Calculated properties

## Ga5AlN6 [P31m], +0.75% biaxial strain in the (0001) plane
GFN1-xTB (tight binding) results
cell volume per atom: 13.0 Å³ per atom

## monoclinic Al$_{8}$P$_{3}$As$_{5}$ [P2, monoclinic]
DFT-r2SCAN results
cell volume per atom: 21.9 Å³ per atom

## CaCdMg10 [P6/mmm]
DFT (LDA) results
cell volume per atom: 24.0 Å³ per atom

## cubic CsPbF$_{3}$ [Pm$\bar{3}$m, cubic]
PET-MAD-S 1.6 (machine-learned potential) results
cell volume per atom: 22.5 Å³ per atom
experimental value: volume 22.12 Å³/atom (diffraction)

## Ti2VIr3 [P3m1], at 6 GPa
DFT (LDA) results
cell volume per atom: 13.7 Å³ per atom

## NaCrO2 [C2/m], at 4 GPa
MACE-MPA-0 (machine-learned potential) results
remark: doubtful
cell volume per atom: 10.6 Å³ per atom

## beta′-MgAg, +3% strain applied along the [110] axis
PET-OMAD-S (machine-learned potential) results
cell volume per atom: 17.9 Å³ per atom
experimental value: unstrained MgAg (Pm-3m): volume 16.85 Å³/atom (diffraction)

## CdTe, +1.2% strain applied along the [001] axis
PET-OMat-S+D3(BJ) (machine-learned potential) results
cell volume per atom: 34.8 Å³ per atom
experimental value: unstrained CdTe (F-43m): volume 34.01 Å³/atom (diffraction)

## Ag
DFT-r2SCAN results
cell volume per atom: 17.3 Å³ per atom
experimental value: volume 16.87 Å³/atom (diffraction)

## TiMoS3Se [P3m1]
GFN1-xTB (tight binding) results
remark: doubtful: it relaxed to a cell whose proportions differ from the given one's by over 8%
cell volume per atom: 18.1 Å³ per atom

## tetragonal ZrSi$_{5}$N$_{8}$ [I$\bar{4}$, tetragonal], (001) in-plane biaxial strain of -0.75%
DFT (LDA) results
cell volume per atom: 10.3 Å³ per atom

## MoPt2-type CrNi$_{2}$ [Immm, orthorhombic]
PET-OMat-S (machine-learned potential) results
cell volume per atom: 10.9 Å³ per atom

## rhombohedral Fe$_{2}$Pt$_{3}$ [R$\bar{3}$m, rhombohedral], non-spin-polarized
rev-vdW-DF2 results
cell volume per atom: 13.5 Å³ per atom

## tetragonal GeSb$_{2}$Se$_{4}$ [I$\bar{4}$m2, tetragonal], under 4.5 GPa
PET-OMAD-S (machine-learned potential) results
cell volume per atom: 23.6 Å³ per atom

## monoclinic In$_{3}$Ga$_{3}$N$_{4}$Sb$_{2}$ [Cm, monoclinic], (100) in-plane biaxial strain of +3%
DFT-PBEsol results
cell volume per atom: 18.4 Å³ per atom

## rhombohedral Cs$_{4}$HfGeCl$_{12}$ [R$\bar{3}$m, rhombohedral]
PET-OMat-S (machine-learned potential) results
cell volume per atom: 33.7 Å³ per atom

## spinel FeCr$_{2}$S$_{4}$ [Fd$\bar{3}$m, cubic], under 8 GPa
DFT-PBE results
cell volume per atom: 15.9 Å³ per atom
experimental value: FeCr2S4 (Fd-3m) at ambient pressure: volume 17.85 Å³/atom (diffraction)

## tetragonal CaTiB$_{4}$C$_{4}$ [P4/m, tetragonal], (001) in-plane biaxial strain of -3%
DFT-PBEsol results
cell volume per atom: 8.6 Å³ per atom

## tetragonal TaMoN$_{2}$ [P4/mmm, tetragonal]
DFT (LDA) results
cell volume per atom: 10.0 Å³ per atom

## tetragonal Sc$_{2}$O$_{2}$Te [I4/mmm, tetragonal], +1% strain applied along the [001] axis
PET-OMAD-S (machine-learned potential) results
cell volume per atom: 15.7 Å³ per atom

## monoclinic Ti$_{4}$Ni$_{4}$GeSi$_{3}$ [Pm, monoclinic]
MACE-MPA-0 (machine-learned potential) results
cell volume per atom: 13.5 Å³ per atom

## trigonal Pb$_{2}$SiGeN$_{4}$ [P3m1, trigonal]
PBE+D3(BJ) results
cell volume per atom: 15.8 Å³ per atom

## Pb3Hg3S2Se4 [P4mm]
DFT-PBE results
cell volume per atom: 26.4 Å³ per atom

## trigonal GaAlN$_{2}$ [P3m1, trigonal]
MACE-MPA-0 (machine-learned potential) results
cell volume per atom: 11.2 Å³ per atom

## trigonal Cd$_{3}$S$_{2}$Te [P3m1, trigonal], (0001) in-plane biaxial strain of -2%
DFT (LDA) results
cell volume per atom: 26.3 Å³ per atom

## orthorhombic CuBiBr$_{4}$ [Cmmm, orthorhombic]
SevenNet-l3i5 (machine-learned potential) results
remark: doubtful: it relaxed to a cell whose proportions differ from the given one's by over 8%
cell volume per atom: 35.4 Å³ per atom

## tetragonal MnFeAs [P4/nmm, tetragonal]
DFT-PBE results
cell volume per atom: 13.6 Å³ per atom
experimental value: volume 14.00 Å³/atom (diffraction)

## trigonal Cu$_{2}$ZnSnO$_{4}$ [P$\bar{3}$m1, trigonal]
DFT (LDA) results
cell volume per atom: 12.6 Å³ per atom

## hexagonal GeO$_{2}$ [P6$_{4}$22, hexagonal]
MACE-MPA-0+D3(BJ) (machine-learned potential) results
cell volume per atom: 16.5 Å³ per atom
experimental value: GeO2 (P42/mnm): volume 9.26 Å³/atom (diffraction)

## rhombohedral PbSiGeC [R3m, rhombohedral]
WC results
cell volume per atom: 20.2 Å³ per atom

## cubic CuPt [Pm$\bar{3}$m, cubic]
DFT-PBE results
cell volume per atom: 13.8 Å³ per atom

## Na5Sr2Bi3 [I4/mmm]
PET-OMat-S (machine-learned potential) results
cell volume per atom: 36.3 Å³ per atom